{"formula": "ordered PbS0.5Se0.5", "sg": "R-3m", "case": "+3% (0001) biaxial strain", "xc": "DFT-HSE06", "calculated band-gap energy [eV]": 0.41, "observed": "unstrained PbS0.5Se0.5 (alloy, Fm-3m): band gap 0.33 eV (300 K)"}
{"formula": "MoW2Si6", "sg": "C222", "case": "+2% (001) biaxial strain", "xc": "DFT-PBEsol", "softest optical mode frequency at q = 0 (negative if unstable) [1/cm]": 151.4}